Ga2Sb2PAs3 (Cm), on the lattice of Ga2Al2PAs3 by DFT-PBEsol => mean nearest-neighbour (NN) spacing 2.548 Å, ⟨d⟩ from the Sb site to its 4 NNs 2.759 Å
cassiterite (stannic oxide) by PBE+SOC => V/N 12.6 Å^3/atom [lab value: volume = 11.92 Å³/atom (diffraction)]
InGa2P2As (Imm2) by PET-MAD-S 1.6 (machine-learned potential) => V/N 22.8 Å^3/atom
ZnO (zinc(II) oxide) (P6_3mc) by HSE06@PBE => calculated Eg 2.47 eV [lab value: ZnO (wurtzite, P63mc): band gap = 3.37 eV]
Nb5MoN6 (P-6m2), -0.8% biaxial strain in the (0001) plane by DFT-PBEsol => near-Fermi-level density of states (DOS, window half-width ≈ 0.4 eV) 0.198 states/eV per atom, strain energy Es 3.429 meV/atom, average in-plane normal stress (+ tensile, − compressive) -6.111 GPa
CaLuAl4Ge4 (P2/m) by DFT-PBE => ρ 4.836 g/cm3, mean nearest-neighbour (NN) spacing 2.632 Å, a 6.753 Å, unit-cell edge length b 4.224 Å, cell parameter along the c axis 7.383 Å, angle β between the conventional lattice vectors a and c 90.13 deg
anatase (titania), +3% biaxial strain in the (001) plane, other dimensions held by Buckingham (force field) => strain energy Es 29.72 meV/atom, average in-plane normal stress (+ tensile, − compressive) 12.73 GPa
PtSe2 (platinum(IV) selenide), freestanding sheet, +2.4% uniaxial strain in its plane, at right angles to a shortest lattice vector, other dimensions held by PET-OMat-S (machine-learned potential) => strain energy Es 4.659 meV/atom, uniaxial membrane stress (negative in compression) 1.544 N/m